Calculated properties

When LaNaTe2 (space group R-3m, #166) is calculated with DFT-LDA, the formation enthalpy is -1.39 eV atom⁻¹.

When AuSrO2 (space group P4/mmm, #123) is calculated with SCAN, the formation enthalpy is -1.66 eV atom⁻¹.

When HgCd5S4Te2 (space group P3m1, #156) is calculated with PET-OMat-S (machine-learned potential), the formation enthalpy is -0.46 eV atom⁻¹.

We ran SOGGA11 on Ti2NbHfC4 (space group Pmm2, #25) and found that its formation enthalpy is -1.08 eV atom⁻¹.

We ran SOGGA on Ta4C (space group I4_1/amd, #141) and found that its formation enthalpy is -0.06 eV atom⁻¹.

We ran MACE-MPA-0 (machine-learned potential) on ZnRu2La2 (space group Immm, #71) and found that its formation enthalpy is -0.29 eV atom⁻¹.

We ran rev-vdW-DF2 on ZrSi2Ge (space group I4/mmm, #139) and found that its formation enthalpy is -0.20 eV atom⁻¹.

We ran HSE06+D3(BJ) on Ga2InTeSe2 (space group P3m1, #156) and found that its formation enthalpy is -0.53 eV atom⁻¹.

When ordered MgBr0.5I1.5 (space group Pm, #6) is calculated with r²SCAN+rVV10, the formation enthalpy is -1.58 eV atom⁻¹.

We ran optB88-vdW on ZnIrNbMg (space group F-43m, #216) and found that its formation enthalpy is -0.39 eV atom⁻¹.

When ZrLu2O5 (space group C2/c, #15) is calculated with r2SCAN meta-GGA, the formation enthalpy is -3.77 eV atom⁻¹.

We ran MACE-MPA-0 (machine-learned potential) on Al3CoTi2 (space group P4/mmm, #123) and found that its formation enthalpy is -0.47 eV atom⁻¹.

We ran BLYP on Sc2O3 (space group R-3c, #167) (remark: doubtful: it includes the strain energy of another functional's geometry) and found that its formation enthalpy is -3.77 eV atom⁻¹. As measured, Sc2O3 (Ia-3) has a formation enthalpy of -1908 kJ/mol (298 K, Kubaschewski thermochemical tables).

We ran PET-OMAD-S (machine-learned potential) on Ga3BAs2Sb2 (space group Pmm2) and found that its formation enthalpy is 0.01 eV atom⁻¹.

When Mg2HgBeS4 (space group R3m, #160) is calculated with DFT (PBEsol), the formation enthalpy is -0.94 eV atom⁻¹.

When monoclinic V6C5 (space group C2/m, #12) is calculated with r²SCAN+SOC, the formation enthalpy is -0.71 eV atom⁻¹.

We ran DFT (PBEsol) on Zn4Cd2TeSSe4 (space group P1, #1) and found that its formation enthalpy is -0.60 eV atom⁻¹.

When Cu3CrTe4 (space group P-43m, #215) is calculated with MS-B86bl, the formation enthalpy is -0.09 eV atom⁻¹.

We ran MS1 on PdBaTe (space group F-43m, #216) and found that its formation enthalpy is -1.02 eV atom⁻¹.

When In2S2Te (space group Immm, #71) is calculated with DFT (PBEsol), the formation enthalpy is -0.38 eV atom⁻¹.

When Pd2Au3Ni3 (space group C222, #21) is calculated with DFT (PBEsol), the formation enthalpy is 0.07 eV atom⁻¹.

We ran DFT (PBEsol) on TiTaN2 (space group P321, #150) and found that its formation enthalpy is -1.48 eV atom⁻¹.

When Cd3LiCsO4 (space group Cm, #8) is calculated with r2SCAN meta-GGA, the formation enthalpy is -1.36 eV atom⁻¹.

When Ru2Si (space group Fm-3m, #225) is calculated with DFT (PBEsol), the formation enthalpy is -0.10 eV atom⁻¹.